Computed values

We ran r2SCAN meta-GGA on a (010)-oriented surface of baddeleyite (zirconia) (film 5.2 angstroms in thickness) and found that its ionisation energy is 4.0 eV.

When a free-standing 2D crystal of Ga₂SeS in C2/m (2-layer) is calculated with HSE06@PBE, the electron affinity is 3.5 eV.

We ran revPBE on a free-standing 2D crystal of Ga₂TeSe (remark: doubtful) and found that its electron affinity is 3.6 eV.

We ran DFT (PBE) on a (010)-oriented surface of NbTaC₂ in R3̄m (film 4.7 angstroms in thickness) and found that its WF is 4.2 eV.

When the (11-20) surface of CoPtCu in P3m1 (5.3 Å film) is calculated with r2SCAN meta-GGA, the magnetic moment is 0.8 μB per atom.

When Mg on the Al site (site 2 of 2) in Al₂Te₃ (aluminum telluride) in R3 (25% Mg doping) is calculated with LDA (VWN), the computed largest energy gap near the Fermi level is 0.337 eV and the computed HOMO-LUMO energy gap ΔEHL is 0.000 eV. In experiments on undoped Al2Te3 (hexagonal, P63mc), the band gap is 2.3 eV.

We ran r2SCAN meta-GGA on a (110)-oriented surface of NiCo₂Mo₂ in I4/mmm (film 7.4 angstroms in thickness) and found that its near-Fermi-level density of states (DOS, window half-width ≈ 0.2 eV) is 0.928 states/eV per atom, its degree of spin polarisation around EF is -35.52 % and its maximum local spin moment is 1.748 Bohr magnetons.

We ran GFN1-xTB (tight binding) on In₄SbP₃ in P4̄3m and found that its volume per atom is 28 Å3/atom.

We ran MACE-MPA-0 (machine-learned potential) on a neutral vanadium vacancy in In₃Cu₃VTi in P4mm (32-atom cell, chemical potentials of the pure elements) and found that its formation energy is -1.0 eV.

We ran PBE+D3(BJ) on 2H-tantalum disulfide and found that its near-Fermi-level density of states (DOS, window half-width ≈ 0.2 eV) is 0.739 states/eV per atom.

We ran optB86b-vdW on SiGe₅P₈ in Pm and found that its computed bandgap is 0.0 eV.

We ran DFT (PBE) on a neutral Ga vacancy (next to 1 As and 3 Sb) in Ga3AsSb2 in Cm (30-atom cell) and found that its mean outward relaxation of the nearest neighbours around the defect is -0.324 Å and its largest displacement of a host atom is 0.398 Å.

When a (100)-oriented surface of GaAgBeS₃ in P1̄ (film 14.6 angstroms in thickness) is calculated with HSE06@PBE, the computed direct gap Eg,dir is 1.668 eV.

We ran HSE06@PBE on a neutral native Se interstitial in gamma-gallium selenide in R3m (64-atom simulation cell, +2% equibiaxial strain parallel to (0001)) and found that its computed largest energy gap near the Fermi level is 0.838 eV and its computed HOMO-LUMO energy gap ΔEHL is 0.838 eV. Experimentally, undoped GaSe (R3m) has a band gap of 2.0 eV.

When a (010)-oriented surface of Ta₂O₅ (tantalum pentoxide) in Pmmn (film 13.1 angstroms in thickness) is calculated with r2SCAN meta-GGA, the ionisation energy is 5.9 eV.

When a sheet of TlGaGe2Te2 in R3m (1 layer) is calculated with r2SCAN+rVV10 (remark: doubtful), the electron affinity is 5.2 eV.